DFT results

When orthorhombic PVO4 (space group Cmcm, no. 63) (ferromagnetically ordered) is calculated with DFT-HSE06, the largest on-site spin moment is 1.873 Bohr magnetons. In experiments on PVO4 (Cmcm), the ordered moment is 0.8 μB (for V, 2 K, neutron powder diffraction).
When VN (space group P63/mmc) is calculated with DFT-PBE, the mass density is 6.194 g/cm³, the ⟨d_NN⟩ is 2.070 Å, the a-axis lattice constant is 2.754 Å, the unit-cell edge length c is 5.302 Å and the mean distance d_avg of the 6 nearest atoms from the V site is 2.070 Å. As measured, VN (Fm-3m) has a density of 6.1 g/cm³ (given as specific gravity).
When trigonal Zn2SeTe (space group P3m1, no. 156) is calculated with DFT-PBEsol, the electron effective mass is 0.08 m0.
When monoclinic FeNaP2S7 (space group C2, no. 5) is calculated with PET-OMat-S (machine-learned potential), the atomic volume is 24.7 A^3/atom.
When hexagonal NbInS4 (space group P-6m2, no. 187) ((0001)-plane biaxial strain: +1.6%) is calculated with DFT (LDA), the density of electronic states g(E) within roughly 0.2 eV on either side of the Fermi level is 1.100 states/eV per atom.
We ran DFT-PBE on trigonal Cd6S5Se (space group P3m1, no. 156) and found that its bulk modulus B is 54 GPa.
When trigonal GaBP2 (space group P3m1, no. 156) ((0001)-plane biaxial strain: -0.5%) is calculated with DFT-PBEsol, the calculated minimum direct band gap is 1.036 eV.
When orthorhombic Bi3CoPt2Lu3 (space group Imm2, no. 44) is calculated with DFT-PBE, the E_f is -0.72 eV per atom.
We ran optB88-vdW on ZrO2 (space group P42/nmc) and found that its E_f is -3.80 eV per atom. As measured, ZrO2 (phase not stated) has a formation enthalpy of -1100.6 kJ/mol (298 K).
When BAlAs2 (space group P3m1) is calculated with DFT-PBE, the atomic volume is 18.7 A^3/atom.
We ran DFT-PBE on rhombohedral AlGaNAs (space group R3m, no. 160) (under uniaxial strain of -0.5% in the [0001] direction) and found that its calculated band gap is 0.00 eV.
When cubic perovskite TaKO3 is calculated with DFT-HSE06, the calculated band gap is 3.60 eV. As measured, it has a band gap of 3.5 eV (perovskite).